Computed values

ordered Ge₀.₅Si₀.₅O₂ (space group P2₁/c); PBEsol; volume 8.6 Å³/atom
AlCu₂Ru (space group F4̄3m); vdW-DF-C09; energy of formation -0.16 eV/atom
Cu₂VYTe₄ (space group P2/m); r²SCAN; density of states within about 0.2 eV of the Fermi level 0.518 states/eV per atom; spin polarisation near the Fermi level 69.31 %; largest spin moment on one atom 2.510 μB
RbMgSbI6 (space group P312), at 4 GPa; RS-DDH; calculated band gap 3.24 eV
LaBa (space group P6̄m2); HSEsol; density of states within about 0.2 eV of the Fermi level 1.660 states/eV per atom; shear modulus (Hill average) 6.54 GPa; Young's modulus (Hill average) 17.27 GPa; elastic constant C11 25.81 GPa; elastic constant C12 16.64 GPa; elastic constant C13 6.15 GPa
CoPdO₂ delafossite; r²SCAN; density of states within about 0.2 eV of the Fermi level 0.127 states/eV per atom; Drude plasma energy (mean over directions) 3.765 eV; Drude plasma energy (in the basal plane) 4.607 eV; resistivity times mean free path, ρλ (mean over directions) 23.30 10⁻¹⁶ Ω m²; resistivity times mean free path, ρλ (in the basal plane) 15.56 10⁻¹⁶ Ω m²; vs expt.: plasma energy 0.285 eV (single crystal, along c, 295 K, polarized reflectance), plasma energy 4.09 eV (single crystal, in the basal plane, Drude fit to the optical conductivity)
ordered ZnS₀.₃₇₅Se₀.₆₂₅ (space group R3m); r²SCAN; calculated band gap 1.93 eV
ordered Mg₀.₅Cd₀.₂₅Zn₀.₂₅Se (space group Pmm2); vdW-DF3-opt1; volume 25.7 Å³/atom
wurtzite BeSe (space group P63mc); M11; calculated smallest direct gap 9.565 eV; vs expt.: BeSe (zincblende, F-43m): smallest direct gap 5.5 eV (direct gap at zone centre)
Ga3AlAs2Sb2 (space group R3m); GAM; calculated band gap 0.00 eV
CuMgSr (space group P4/nmm); r²SCAN; resistivity from phonons at 300 K (in the basal plane) 12.47 μΩ cm; resistivity from phonons at 300 K (along c) 37.70 μΩ cm; electron-phonon coupling constant λ 0.369; electrons' mean free path at 300 K 9.579 nm
Pt3Cu (space group P4/mmm); r2SCAN+SOC; density of states within about 0.4 eV of the Fermi level 1.112 states/eV per atom